Relaxed structures from a DFT study of interstitial Cr in As2Se3 (C2/m)

They can include metastable forms and reference structures, such as a clean host or a free molecule. Learned potentials proposed many of the starting structures, and made any amorphous part.

A periodic cell (As20CrSe30, net moment 2 μB), relaxed in HSE06:
51
Lattice="-0.8078 0 9.4708 6.8407 -9.333 0.0162 6.8407 9.333 0.0162" pbc="T T T"
Se 11.871 0.001 0.203
Se 5.171 1.937 0.267
Se 4.856 -5.674 0.388
Se 4.972 -1.97 0.443
Se 5.094 5.719 0.354
As 9.405 3.569 0.978
As 9.649 -3.699 1.232
As 9.644 -0.217 1.335
As 2.718 -1.671 1.355
As 2.92 2.027 1.361
Se 7.327 -7.313 2.607
Se 6.97 7.884 2.652
Se 7.118 -3.835 2.786
Se 6.987 -0.245 2.757
Se 6.831 4.237 2.907
Se 10.302 -1.807 3.201
Se 3.509 -0.059 3.164
Se 3.611 3.758 3.215
Se 10.989 1.874 3.266
Se 3.154 -3.68 3.384
Cr 9.041 3.323 3.531
As 1.235 0.195 3.996
As 8.221 -5.575 4.109
As 8.041 -2.013 4.071
As 7.698 6.06 4.103
As 7.674 1.426 4.282
As 11.521 0.412 5.092
As 5.406 1.77 5.235
As 4.892 -5.421 5.391
As 4.784 -1.888 5.543
As 4.99 5.569 5.5
Se 9.412 3.725 6.052
Se 9.559 -3.794 6.223
Se 9.414 0.058 6.231
Se 2.561 -1.816 6.476
Se 2.608 1.839 6.477
Se 5.77 -7.317 6.618
Se 5.978 3.62 6.685
Se 5.871 -0.08 6.804
Se 5.741 -3.66 6.95
Se 5.838 7.249 7.019
As 10.107 1.77 7.964
As 3.435 3.561 8.016
As 3.312 0.141 8.098
As 10.502 -1.954 8.158
As 3.309 -3.634 8.337
Se 7.839 1.795 8.965
Se 8.032 -5.586 9.205
Se 1.096 0.081 9.224
Se 7.874 -1.871 9.32
Se 7.79 5.48 9.269

A periodic cell (As20CrSe30, charge +3, net moment 3 μB), relaxed in DD-RSH-CAM:
51
Lattice="-0.8078 0 9.4708 6.8407 -9.333 0.0162 6.8407 9.333 0.0162" pbc="T T T"
Se 5.033 -5.527 0.202
Se 5.033 -1.94 0.204
Se 5.019 1.846 0.24
Se 5.106 5.6 0.221
Se 11.858 0.023 0.255
As 2.728 1.742 1.348
As 9.716 -3.732 1.353
As 2.652 -1.925 1.364
As 9.569 0.126 1.365
As 9.495 3.795 1.384
Se 7.069 -3.734 2.616
Se 7.124 -7.516 2.674
Se 7.123 0.049 2.674
Se 7.19 3.744 2.695
Se 7.188 7.456 2.694
Se 3.481 -3.733 3.157
Se 3.477 0.01 3.158
Se 10.318 1.858 3.175
Se 10.302 -1.844 3.281
Se 3.46 3.708 3.264
As 8.041 -5.646 3.991
As 8.042 -1.82 3.99
As 1.247 -0.006 4.061
As 8.088 1.871 4.077
As 8.147 5.6 4.153
As 4.728 5.599 5.306
As 11.635 -0.001 5.403
As 4.794 1.869 5.387
As 4.846 -5.645 5.48
As 4.847 -1.822 5.48
Se 2.587 -1.844 6.19
Se 9.427 3.713 6.205
Se 9.398 -3.734 6.307
Se 9.405 0.012 6.307
Se 2.565 1.852 6.292
Se 5.763 -7.516 6.793
Se 5.761 0.049 6.794
Se 5.688 3.744 6.771
Se 5.687 7.455 6.769
Se 5.816 -3.733 6.858
As 3.168 -3.735 8.111
As 10.231 -1.927 8.097
As 3.315 0.124 8.102
As 10.155 1.741 8.117
As 3.392 3.789 8.084
Se 1.024 0.022 9.209
Se 7.867 1.841 9.226
Se 7.777 5.599 9.241
Se 7.847 -5.525 9.268
Se 7.847 -1.942 9.27
Cr 6.035 -3.733 9.474

A periodic cell (As20CrSe30, charge +2, net moment 4 μB), relaxed in DD-RSH-CAM:
51
Lattice="-0.8078 0 9.4708 6.8407 -9.333 0.0162 6.8407 9.333 0.0162" pbc="T T T"
Se 5 -5.557 0.226
Se 4.992 -1.899 0.236
Se 5.02 1.832 0.244
Se 11.858 0.036 0.259
Se 5.102 5.6 0.262
As 2.648 -1.906 1.328
As 2.719 1.782 1.343
As 9.714 -3.73 1.383
As 9.562 0.093 1.362
As 9.489 3.787 1.351
Se 7.132 -7.464 2.699
Se 7.133 0.001 2.705
Se 7.146 3.739 2.711
Se 7.139 7.464 2.72
Se 7.121 -3.733 2.797
Se 3.462 -3.731 3.157
Se 3.451 -0.004 3.153
Se 10.296 1.867 3.172
Se 10.349 -1.85 3.273
Se 3.507 3.714 3.263
As 8.104 -5.639 4.091
As 8.106 -1.828 4.092
As 1.219 0.003 4.056
As 8.062 1.867 4.072
As 8.113 5.603 4.135
As 4.76 5.594 5.325
As 4.779 -5.638 5.378
As 4.782 -1.829 5.38
As 11.66 0.002 5.41
As 4.821 1.863 5.394
Se 2.537 -1.849 6.192
Se 9.377 3.719 6.214
Se 9.415 -3.735 6.309
Se 9.426 0.002 6.312
Se 2.589 1.866 6.298
Se 5.764 -3.735 6.677
Se 5.742 3.736 6.745
Se 5.753 -7.466 6.762
Se 5.752 -0.003 6.768
Se 5.73 7.46 6.752
As 3.171 -3.737 8.079
As 10.238 -1.918 8.129
As 3.325 0.085 8.106
As 10.163 1.773 8.12
As 3.398 3.769 8.118
Se 7.891 -5.565 9.234
Se 7.883 -1.914 9.246
Se 1.025 0.037 9.206
Se 7.868 1.829 9.222
Se 7.782 5.598 9.199
Cr 6.035 -3.734 9.475

A periodic cell (As20CrSe30, charge +1, net moment 5 μB), relaxed in DD-RSH-CAM:
51
Lattice="-0.8078 0 9.4708 6.8407 -9.333 0.0162 6.8407 9.333 0.0162" pbc="T T T"
Se 5.012 -5.571 0.292
Se 5.01 -1.894 0.293
Se 11.812 0.044 0.328
Se 4.972 1.825 0.311
Se 4.983 5.6 0.376
As 9.429 -3.731 1.053
As 2.726 -1.902 1.282
As 9.517 0.066 1.331
As 2.677 1.801 1.311
As 9.567 3.768 1.297
Se 7.021 -3.733 2.724
Se 7.052 -0.025 2.747
Se 7.057 -7.434 2.75
Se 7.137 3.799 2.782
Se 7.132 7.389 2.782
Cr 5.087 5.601 2.97
Se 3.554 -3.734 3.17
Se 10.234 -1.746 3.234
Se 3.366 0.027 3.189
Se 10.211 1.838 3.207
Se 3.404 3.614 3.217
As 8.005 -5.535 4.074
As 7.996 -1.924 4.073
As 1.146 0.058 4.079
As 7.991 1.811 4.096
As 8.229 5.598 4.177
As 4.867 -5.571 5.424
As 4.867 -1.895 5.426
As 11.693 0.081 5.436
As 4.853 1.784 5.421
As 5.003 5.6 5.629
Se 9.558 -3.732 6.245
Se 2.611 -1.863 6.256
Se 2.602 1.861 6.345
Se 9.452 3.731 6.272
Se 9.443 0.006 6.363
Se 5.783 -7.415 6.796
Se 5.784 -3.734 6.793
Se 5.782 -0.053 6.801
Se 5.85 3.549 6.785
Se 5.85 7.652 6.788
As 3.314 -3.736 8.114
As 10.183 -1.731 8.117
As 3.34 3.596 8.099
As 3.346 -0.047 8.196
As 10.187 1.912 8.212
Se 7.871 -5.622 9.074
Se 7.871 -1.846 9.075
Se 1.021 -0.055 9.176
Se 7.863 1.921 9.191
Se 7.866 5.598 9.188

A periodic cell (As20CrSe30, net moment 4 μB), relaxed in DD-RSH-CAM:
51
Lattice="-0.8078 0 9.4708 6.8407 -9.333 0.0162 6.8407 9.333 0.0162" pbc="T T T"
Se 5.221 1.93 0.182
Se 4.917 -5.696 0.265
Se 11.843 -0.08 0.271
Se 5.032 5.645 0.327
Se 5.028 -1.85 0.453
As 9.398 3.726 0.918
As 9.557 -3.737 1.258
As 9.612 -0.201 1.349
As 2.729 -1.685 1.351
As 2.846 1.973 1.414
Se 7.376 -7.318 2.552
Se 6.959 7.756 2.567
Se 6.843 4.094 2.771
Se 7.126 -3.845 2.856
Se 6.979 -0.217 2.957
Se 10.312 -1.857 3.149
Se 11.085 1.814 3.167
Se 3.634 3.761 3.213
Se 3.439 -0.042 3.265
Se 3.195 -3.685 3.4
Cr 9.078 3.259 3.608
As 1.131 0.119 3.973
As 7.677 5.923 4.021
As 8.284 -5.562 4.185
As 8.104 -2.036 4.172
As 7.765 1.377 4.58
As 11.516 0.389 4.988
As 4.933 -5.421 5.394
As 5.311 1.773 5.401
As 4.792 -1.864 5.47
As 4.919 5.593 5.464
Se 9.241 0.131 6.042
Se 9.469 -3.792 6.148
Se 9.508 3.82 6.303
Se 2.569 -1.855 6.447
Se 2.737 1.795 6.367
Se 5.802 -7.368 6.552
Se 5.926 3.709 6.744
Se 5.85 -3.618 6.851
Se 5.816 -0.121 6.899
Se 5.748 7.309 6.974
As 10.134 2.002 7.987
As 3.414 3.543 8.062
As 3.392 -3.533 8.234
As 10.462 -1.956 8.235
As 3.366 0.116 8.151
Se 7.856 1.908 8.914
Se 7.886 5.67 9.112
Se 7.963 -5.68 9.217
Se 1.066 0.066 9.262
Se 7.804 -1.881 9.356

A periodic cell (As20CrSe30, charge -1, net moment 3 μB), relaxed in DD-RSH-CAM with forces of up to 0.14 eV/Å left:
51
Lattice="-0.8078 0 9.4708 6.8407 -9.333 0.0162 6.8407 9.333 0.0162" pbc="T T T"
Se 4.937 -5.554 0.23
Se 4.963 1.861 0.262
Se 5.04 5.565 0.316
Se 4.732 -1.974 0.36
As 9.551 -3.761 1.116
As 9.591 -0.102 1.226
As 9.48 3.625 1.254
As 2.561 -1.625 1.447
As 2.686 1.811 1.451
Se 7.34 -0.07 2.607
Se 7.051 -3.723 2.669
Se 7.087 -7.393 2.787
Se 3.697 0.024 2.85
Se 7.222 3.487 2.911
Se 3.364 -3.633 3.187
Se 10.269 -2.065 3.239
Se 3.429 3.625 3.204
Se 6.659 7.929 3.182
Se 10.616 1.649 3.342
As 8.011 -5.533 4.038
As 8.026 -1.974 4.066
As 8.303 1.7 4.154
As 1.131 0.199 4.392
As 8.151 5.403 4.363
Cr 11.561 -0.53 4.78
As 4.664 -5.34 5.029
As 4.568 -1.729 5.305
As 4.797 5.28 5.256
As 4.85 1.769 5.42
Se 9.273 3.773 5.987
Se 9.422 -3.814 6.224
Se 2.32 -1.8 6.185
As 6.385 -8.875 6.323
Se 9.567 -0.085 6.252
Se 2.615 1.899 6.341
Se 5.579 -3.555 6.509
Se 5.69 7.145 6.541
Se 5.832 3.578 6.71
Se 5.73 -6.672 6.838
Se 5.69 -0.08 6.778
As 10.278 -1.87 7.87
As 10.254 1.749 8.054
As 3.18 0.12 8.151
As 3.375 3.755 8.232
As 3.162 -3.748 8.28
Se 7.889 -5.496 9.075
Se 7.907 -1.859 9.153
Se 0.931 0.082 9.19
Se 7.866 1.714 9.248
Se 7.719 5.324 9.227
Se 11.215 0.052 9.477

A periodic cell (As20CrSe30, charge -3, net moment 1 μB), relaxed in DD-RSH-CAM:
51
Lattice="-0.8078 0 9.4708 6.8407 -9.333 0.0162 6.8407 9.333 0.0162" pbc="T T T"
Se 5.258 5.605 0.079
Se 5.083 -5.597 0.244
Se 5.078 -1.872 0.247
Se 12.023 0.065 0.28
Se 5.182 1.801 0.25
As 9.869 -3.723 1.068
As 2.943 1.929 1.219
As 9.784 -0.067 1.255
As 2.779 -1.851 1.402
As 9.626 3.725 1.424
Se 6.905 -3.736 2.615
Se 7.257 3.59 2.749
Se 7.247 7.601 2.746
Se 7.155 -7.458 2.849
Se 7.162 -0.001 2.852
Se 3.471 -3.735 3.331
Se 3.601 0.01 3.345
Se 10.618 -1.958 3.374
Se 10.452 1.853 3.36
Se 3.775 3.8 3.37
Cr 9.007 -3.739 4.148
As 1.34 0.073 4.139
As 7.942 5.596 4.058
As 8.197 1.787 4.167
As 7.112 -5.481 4.299
As 7.121 -1.988 4.294
As 5.013 5.586 4.436
As 4.537 -5.604 5.331
As 4.546 -1.858 5.331
As 11.642 -0.034 5.325
As 4.778 1.922 5.298
Se 9.435 -0.064 6.264
Se 2.578 1.931 6.263
Se 2.312 -1.862 6.506
Se 9.145 3.725 6.528
Se 5.723 3.707 6.633
Se 5.67 -7.368 6.723
Se 5.498 -3.735 6.74
Se 9.114 -3.726 6.66
Se 5.665 -0.103 6.731
Se 5.738 7.502 6.653
As 10.411 -1.908 7.875
As 3.54 3.78 7.854
As 3.255 -3.733 8.073
As 3.46 -0.054 8.175
As 10.29 1.917 8.202
Se 8.009 -5.6 9.265
Se 8 -1.87 9.285
Se 1.098 0.079 9.387
Se 7.946 1.78 9.408
Se 7.816 5.597 9.47

A periodic cell (As20CrSe30, charge -3, net moment 3 μB), relaxed in DD-RSH-CAM:
51
Lattice="-0.8078 0 9.4708 6.8407 -9.333 0.0162 6.8407 9.333 0.0162" pbc="T T T"
Se 5.132 5.6 0.141
Se 5.071 -5.624 0.225
Se 5.07 -1.843 0.222
Se 11.983 0.039 0.278
Se 5.147 1.825 0.259
As 9.708 -3.732 1.077
As 9.771 -0.039 1.25
As 2.938 1.906 1.233
As 2.811 -1.837 1.358
As 9.655 3.712 1.38
Se 6.714 -3.736 2.553
Se 7.105 -7.494 2.859
Se 7.099 0.025 2.855
Se 7.324 3.654 2.87
Se 7.326 7.54 2.872
Se 3.606 -3.737 3.288
Se 10.671 -1.924 3.337
Se 3.666 0.03 3.315
Se 10.504 1.831 3.325
Se 3.837 3.791 3.319
As 7.145 -5.52 4.224
Cr 9.134 -3.735 4.188
As 7.144 -1.949 4.221
As 1.464 0.061 4.217
As 8.302 1.807 4.227
As 8.216 5.6 4.218
As 5.007 5.606 4.488
As 4.738 -5.631 5.267
As 4.737 -1.839 5.265
As 11.582 -0.136 5.297
As 4.736 2.014 5.268
Se 2.55 1.951 6.234
Se 9.39 -0.085 6.254
Se 2.247 -1.858 6.498
Se 9.088 3.72 6.516
Se 5.676 -7.378 6.749
Se 5.529 -3.737 6.703
Se 9.019 -3.735 6.742
Se 5.672 -0.095 6.747
Se 5.661 3.757 6.678
Se 5.661 7.444 6.679
As 3.147 -3.734 7.922
As 10.315 -1.945 7.908
As 3.479 3.816 7.894
As 3.462 -0.075 8.14
As 10.294 1.94 8.163
Se 7.937 -5.639 9.292
Se 7.934 -1.835 9.289
Se 1.071 0.062 9.401
Se 7.914 1.799 9.412
Se 7.813 5.599 9.463
